First-principles data

At the SevenNet-0 (machine-learned potential) level, CoNiAl2 (P4/mmm) (-3.6% biaxial strain in the (110) plane) shows a volume of 12 Å³/atom.
According to PBEsol, RuNiAl2 (P4/mmm) (+1.6% biaxial strain in the (001) plane, other dimensions held) has a lowest optical phonon at the zone centre (negative if imaginary) of 156.8 cm⁻¹.
Experiment gives BaCO3 (Pnma) a volume of 15.23 Å³/atom (diffraction). According to PBE, barium carbonate (BaCO₃) (C2/m, No. 12) has a volume of 17 Å³/atom.
According to PBE+D3(BJ), LaYTe6 (Amm2) (-0.5% biaxial strain in the (001) plane) has a volume of 30 Å³/atom.
According to PET-MAD-S 1.6 (machine-learned potential), ordered In₀.₅Ga₀.₅P₀.₅As₀.₅ (P3m1, No. 156) (-3% uniaxial strain parallel to [0001]) has an energy relative to the unstrained cell of 9.337 meV/atom and a uniaxial stress, positive in tension of -4.085 GPa.
According to PET-MAD-S 1.6 (machine-learned potential), ordered Hf₀.₅Ti₀.₅N (P4/mmm, No. 123) has a volume of 11 Å³/atom.
At the r2SCAN+D3(BJ) level, AlB₂N₂P (Cm, No. 8) shows a volume of 11 Å³/atom.
At the rev-vdW-DF2 level, CoSbO3 (P4mm) shows a net moment of 0.0 μB/atom.
At the MACE-MPA-0 (machine-learned potential) level, intermetallic CoAg₂Cu (P2/m, No. 10) ((010) in-plane biaxial strain of -0.8%) shows a volume of 15 Å³/atom.
At the r2SCAN level, the scandium indium nitride ScIn₂N₃ (Cmc2₁, No. 36) (-1% uniaxial strain parallel to [001]) shows an energy relative to the unstrained cell of 0.593 meV/atom and a uniaxial stress, positive in tension of -1.156 GPa.
Measurements on AlSb (zincblende, F-43m) find a band gap of 1.58 eV (300 K). At the revPBE level, wurtzite aluminum antimonide (P6₃mc, No. 186) shows a computed band gap of 1.1 eV.
At the PET-OMat-S (machine-learned potential) level, the niobium tungsten oxide Nb₃WO₈ (Immm, No. 71) shows a bulk modulus of 220 GPa.
At the PW91 level, ordered Ti₀.₅Hf₀.₅C (P4/mmm, No. 123) shows a volume of 12 Å³/atom.
At the PBE level, GaB₂Sb₃ (P3m1, No. 156) shows a volume of 22 Å³/atom.
According to HSEsol, Y₂AsPO₈ (I4̄2d, No. 122) has a computed smallest direct gap of 6.091 eV.
According to revPBE, ordered Hf₀.₅Ti₀.₅B (Pmc2₁, No. 26) has a volume of 12 Å³/atom.
At the r2SCAN level, cuprite-type gold(I) oxide shows a bulk modulus of 115 GPa.
According to PBEsol, nickel aluminate (NiAl₂O₄) (Fd3̄m, No. 227) (uniaxial [110] strain of +1.5%, laterally clamped) has a net moment of 0.3 μB/atom.
At the PBE level, h-boron nitride (uniaxial [112̄0] strain of -3%, laterally clamped) shows a mean electron mass of 0.54 m_e.
According to LDA, SrAg2BiP (I4mm) has a density of states within about 0.2 eV of the Fermi level of 0.449 states/eV per atom.
At the PBE level, Zn5SSe2Te2 (R3m) (+1.2% uniaxial strain along [11-20]) shows a lattice constant a of 4.148 Å, a lattice constant c of 50.64 Å, a density of 5.057 g/cm³, a mean distance to the nearest neighbour of 2.483 Å, a shortest distance from Te to its first shell of neighbours of 2.606 Å and a longest distance from Te to its first shell of neighbours of 2.667 Å.
At the LDA level, BeGeN₂ (P6̄m2, No. 187) (remark: doubtful; without LO-TO splitting) shows a top optical phonon of 953 cm-1.
At the r2SCAN+rVV10 level, selenium disulfide (SeS₂) (C2, No. 5) shows a volume of 25 Å³/atom.
At the PBEsol level, ordered Ta₀.₆Nb₀.₄C (C2/m, No. 12) shows a volume of 11 Å³/atom.
At the PET-OMat-S (machine-learned potential) level, CuNiSeTe (R3m) shows a shear modulus (Hill average) of 28.83 GPa, a Young's modulus (Hill average) of 77.71 GPa, an elastic constant C11 of 123.6 GPa, an elastic constant C12 of 63.29 GPa, an elastic constant C13 of 70.49 GPa and an elastic constant C33 of 110.2 GPa.
At the r2SCAN level, Hf₃N₂O₃ (Cmc2₁, No. 36) shows an energy of formation of -3.0 eV/atom.
At the PBEsol level, SiGe3 (P-6m2) (+1% uniaxial strain along [1-100]) shows a lowest optical phonon at the zone centre (negative if imaginary) of 48.73 cm⁻¹.
According to LDA, indium(I) chloride (InCl) (Cmcm, No. 63) (uniaxial [010] strain of +2.4%, laterally clamped) has a computed smallest direct gap of 1.143 eV.
At the PET-MAD-S 1.6 (machine-learned potential) level, B₂NP (R3m, No. 160) shows a lowest optical phonon at the zone centre (negative if imaginary) of 308.4 cm⁻¹.
At the r2SCAN+D3(BJ) level, GaAl₂B₃N₆ (P6̄m2, No. 187) shows a hole mass (harmonic mean over directions) of 0.530 m_e.
According to MACE-MPA-0 (machine-learned potential), GePb3C3Sn (Pm) (-2% biaxial strain in the (100) plane) has an energy relative to the unstrained cell of 7.797 meV/atom and a mean in-plane stress, positive in tension of -3.004 GPa.
According to HSE06@PBE, CdSbS₂Br (C2/m, No. 12) (-3% uniaxial strain parallel to [100]) has a computed band gap of 2.3 eV.